DFT-HSE06 run on Zn3Pd (100) (No. 139), d_slab = 3.7 Å finished: vacuum work function = 4.22 eV
r2SCAN+D3(BJ) run on NaC (No. 71) finished: computed direct band gap = 3.802 eV
DFT-PBEsol run on Al2CuAu6 (001) (No. 69), d_slab = 18.6 Å finished: surface energy γ = 1.17 J/m2
MS-PBEl run on Ca2AgCu4As3 (P-4m2) finished: D(E) averaged from about 0.4 eV below to about 0.4 eV above EF = 0.292 states/eV per atom
MACE-MPA-0 (machine-learned potential) run on Cr2FeSe4 (110) (No. 12), d_slab = 17.0 Å finished: surface energy γ = 0.50 J/m2
optB88-vdW run on CuAgIrY3Mg3 (No. 143), neutral point defect C(i), supercell of 27 atoms finished: D(E) averaged from about 0.4 eV below to about 0.4 eV above EF = 0.688 states/eV per atom
MS-B86bl run on Hf2Zr2Al3 (P6/mmm), Ta substituting for Zr, 1 in 12 (remark: doubtful: it includes the strain energy of another functional's geometry) finished: energy of substitution = 0.83 eV
DFT-PBEsol run on PdSrP (No. 187), neutral point defect Pd(i), supercell of 24 atoms (remark: doubtful) finished: D(E) averaged from about 0.4 eV below to about 0.4 eV above EF = 0.428 states/eV per atom
DFT-PBEsol run on GaIn2Sb3 (No. 12) finished: D(E) averaged from about 0.4 eV below to about 0.4 eV above EF = 0.383 states/eV per atom, polycrystalline shear modulus in the Voigt-Reuss-Hill approximation = 19.50 GPa, modulus of elasticity (Hill average) = 51.22 GPa, isotropic Poisson ratio (VRH) = 0.313, polycrystalline longitudinal sound velocity = 3.166 km/s, isotropic aggregate VS = 1.651 km/s
DFT-PBEsol run on CrFrSe2 (11-20) (No. 160), d_slab = 7.7 Å finished: maximum spin magnetic moment on a single atom = 3.133 μB
PET-OMAD-S (machine-learned potential) run on CdNi3O7 (No. 148) finished: polycrystalline shear modulus in the Voigt-Reuss-Hill approximation = 32.07 GPa, modulus of elasticity (Hill average) = 87.25 GPa, elastic constant C11 = 246.8 GPa, elastic constant C12 = 80.71 GPa, elastic constant C13 = 61.41 GPa, elastic constant C33 = 112.7 GPa
SevenNet-0+D3(BJ) (machine-learned potential) run on InNaGe2O6 pyroxene, neutral point defect V(O) (2-fold site), 40-atom supercell, elemental reference states finished: E_f = 3.92 eV
HSE03 run on Ag2CuPS4 (I-4), (100) surface, 13.8 Å film finished: E_vac − E_VBM = 6.29 eV
BEEF-vdW run on Sr2KCsSTe2 (No. 8) finished: volume = 42.6 A^3/atom
DFT-HSE06 run on YIn6GaN8 (P-42m), neutral Li interstitial, 32-atom cell, from the pure elements (remark: doubtful: it includes the strain energy of another functional's geometry) finished: E_f = 0.16 eV
DFT (LDA) run on GaZn3Ni3 (No. 166), point defect Si(Ga), site fraction 1/4 (remark: doubtful: it includes the strain energy of another functional's geometry) finished: energy of substitution = -0.09 eV
PBEsol+DMFT run on FeAsO4 (100) (No. 31), d_slab = 8.7 Å (remark: not the ground state) finished: maximum dynamically screened moment of a d shell in the paramagnetic state = 4.723 μB, maximum short-time (τ = 0) d-shell moment = 4.749 μB
DFT-PBEsol run on AlGa2InAs4 (No. 38) finished: computed widest DOS gap near the Fermi level EF = 0.326 eV, computed energy of the lowest unoccupied state relative to the highest occupied state = 0.326 eV
DFT-PBEsol run on Pb2AlNaO6 (No. 146), neutral point defect Al(Pb) (site 2 of 2), supercell of 40 atoms finished: total magnetization of the cell = 1 μB, maximum spin magnetic moment on a single atom = 0.172 μB
PBEsol+SOC run on VTi4N4 (001) (No. 87), d_slab = 6.3 Å finished: D(E) averaged from about 0.2 eV below to about 0.2 eV above EF = 0.546 states/eV per atom, maximum spin magnetic moment on a single atom = 0.973 μB, largest single-atom μ_orb (magnitude) = 0.011 μB
DFT-PBEsol run on GaNiTa (11-20) (No. 187), d_slab = 6.2 Å finished: D(E) averaged from about 0.2 eV below to about 0.2 eV above EF = 0.962 states/eV per atom
DFT-r2SCAN run on NiY2BaO5 (No. 71) (remark: not the ground state) finished: volume = 13.6 A^3/atom; vs experiment: volume 13.63 Å³/atom (diffraction)
DFT-HSE06 run on Sn3Pb3SeTe5 (No. 10) finished: computed energy of the lowest unoccupied state relative to the highest occupied state = 0.170 eV
DFT-r2SCAN run on Ga2Y2Se (11-20) (No. 166), d_slab = 4.1 Å finished: vacuum work function = 3.68 eV
DFT-PBEsol run on CrNa3O4 (100) (No. 121), d_slab = 12.5 Å finished: surface energy γ = 0.63 J/m2
r2SCAN+rVV10 run on Sc5Ru4Ga (P4/mmm), neutral Sc vacancy (site 2 of 3), 40-atom cell finished: D(E) averaged from about 0.4 eV below to about 0.4 eV above EF = 0.697 states/eV per atom
DFT-HSE06 run on Ag6La5Sr (100) (No. 65), d_slab = 8.0 Å finished: computed bandgap energy = 0.00 eV
DFT-r2SCAN run on ZnSrO2 (10-10) (No. 152), d_slab = 11.4 Å finished: surface energy γ = 1.07 J/m2
DFT-r2SCAN run on A15 AuNb3, point defect Y(Nb), site fraction 1/24 finished: a-axis lattice constant = 5.245 Å, mean dopant-site bond length (CN = 14) = 3.112 Å, volumetric strain based on volume per atom = 1.589 %
MS-B86bl run on TiLiCsF6 (11-20) (No. 149), d_slab = 10.6 Å finished: computed direct band gap = 2.874 eV
GW (G0W0@r2SCAN) run on In2PBi (I-42d), (110) surface, 6.7 Å film finished: computed direct band gap = 1.324 eV
DFT-r2SCAN run on In5Cu (No. 140) finished: D(E) averaged from about 0.4 eV below to about 0.4 eV above EF = 0.357 states/eV per atom